Calculated properties

We ran HISS on CH₆F₆N₃As (R3̄m, rhombohedral) and found that its calculated band gap is 6.25 eV.

When SbPSe (P4/nmm, tetragonal) is calculated with HSE06+D3(BJ), the calculated band gap is 0.00 eV.

When CdGaFe₆ (P4/mmm, tetragonal) (fixed Fe₆GaIn cell) is calculated with optB86b-vdW, the calculated band gap is 0.00 eV.

When Mg2STe (Cm) is calculated with HSEsol, the calculated band gap is 2.20 eV.

We ran GW (G0W0@r2SCAN) on AlGa₂PSe₃ (Cm, monoclinic) and found that its calculated band gap is 1.91 eV.

We ran DFT-HSE06 on Al₂Ba₂O₅ (P4/mmm, tetragonal) (5 GPa) and found that its calculated band gap is 2.68 eV.

We ran optB86b-vdW on CuCN₂ (copper(II) cyanamide) (R3̄m, rhombohedral) and found that its calculated band gap is 0.00 eV.

When MgSn2O3 (C2/m) (-3% biaxial strain in the (001) plane, other dimensions held) is calculated with DSH, the calculated band gap is 2.40 eV.

We ran DFT-r2SCAN on Al₃CuIr₃ (R3m, rhombohedral) (-1.2% biaxial strain parallel to (101̄0)) and found that its calculated band gap is 0.00 eV.

When BiLa₂Na₂Cl₅ (I4/mmm, tetragonal) is calculated with PBE0, the calculated band gap is 1.11 eV.

When WSe₂ (tungsten(IV) selenide) (P6̄m2, hexagonal) (+3% biaxial strain parallel to (0001)) is calculated with HSE06+D3, the calculated band gap is 1.26 eV. When unstrained WSe2 (2H, P63/mmc) is measured, the band gap is 1.2 eV (bulk, indirect).

We ran DFT-HSE06 on LaCa₃NP₂ (Immm, orthorhombic) and found that its calculated band gap is 1.46 eV.

We ran DFT-HSE06 on BeHg₃S₂Se₂ (Cmm2, orthorhombic) and found that its calculated band gap is 0.99 eV.

When InV₂Hf (P4/mmm, tetragonal) is calculated with r2SCAN+SOC (remark: not the ground state; doubtful), the calculated band gap is 0.00 eV.

We ran DFT (LDA) on FeBr₃ (iron tribromide) (R3̄, rhombohedral) and found that its calculated band gap is 0.37 eV.

We ran DFT-HSE06 on Al₂In₄N₃As₃ (P3m1, trigonal) and found that its calculated band gap is 0.00 eV.

When Ga₂PtPd₂ (C2, monoclinic) is calculated with DFT-HSE06, the calculated band gap is 0.00 eV.

When Co₆MoTi (I4/mmm, tetragonal) is calculated with DFT-PBEsol, the calculated band gap is 0.00 eV.

We ran DFT-HSE06 on Ga₇P₂N₄Sb (R3m, rhombohedral) and found that its calculated band gap is 0.00 eV.

We ran DFT (LDA) on CuTePSe (R3m, rhombohedral) (remark: doubtful: the gap is so narrow that the bands may be crossed or inverted) and found that its calculated band gap is 0.12 eV.

We ran r2SCAN0 on ordered RuAs₁.₅P₀.₅ (Pm, monoclinic) (-2.4% biaxial strain parallel to (001)) and found that its calculated band gap is 1.70 eV.

When InCuSi₂O₆ (R3, rhombohedral) (+1% biaxial strain parallel to (0001)) is calculated with PBEsol+D3, the calculated band gap is 0.32 eV.

When Ga₂Sc (P6/mmm, hexagonal) is calculated with DFT-r2SCAN, the calculated band gap is 0.00 eV.

When Ga₄CuPd₃La₂ (P4̄m2, tetragonal) (-2.4% strain applied along the [100] axis) is calculated with MVS, the calculated band gap is 0.00 eV.

We ran DFT-PBEsol on Nb4Al3 (I4/mmm) (+3% biaxial strain in the (001) plane) and found that its calculated band gap is 0.00 eV.

We ran BEEF-vdW on Y8C2BiSb3 (Amm2) and found that its calculated band gap is 0.00 eV.

We ran DFT-HSE06 on PbTa2O6 (P-31m) and found that its calculated band gap is 3.93 eV.

We ran sX-LDA on ordered Sn₀.₅Si₀.₅C₃ (Amm2, orthorhombic) (+2% strain applied along the [010] axis) and found that its calculated band gap is 0.00 eV.

We ran HSE06+D3(BJ) on H3S2 (P1) and found that its calculated band gap is 4.98 eV.

We ran vdW-DF2 on FeSi (iron monosilicide) (P2₁/c, monoclinic) (uniaxial [100] strain of +1.6%, laterally clamped) and found that its calculated band gap is 0.00 eV. In experiments on unstrained FeSi (B20 (ε), P213), the band gap is 0.05 eV.

We ran rev-vdW-DF2 on SeO₃ (selenium(VI) oxide) (P4̄2₁c, tetragonal) (4 GPa) and found that its calculated band gap is 2.07 eV.

When N (elemental nitrogen) (P1̄, triclinic) (3 GPa) is calculated with vdW-DF-cx, the calculated band gap is 6.13 eV. When N2 (Pa-3) is measured, the optical gap is 8.5 eV (film, 6 K, VUV absorption).